Calculated properties

* rhombohedral TiCl3 (R-3, No. 148), at p = 3 GPa: r2SCAN+D3(BJ) volume 20 Å³ per atom [experiment: TiCl3 (R-3) at ambient pressure: volume 24.04 Å³/atom (diffraction)]
* cubic V4Co4SiGe3 (P-43m, No. 215), at p = 16 GPa: HSE lattice constant a 5.298 Å, density 7.656 g/cm³, mean distance to the nearest neighbour 2.285 Å, shortest distance from Ge to its first shell of neighbours 2.304 Å, longest distance from Ge to its first shell of neighbours 2.304 Å, change in volume -6.437 %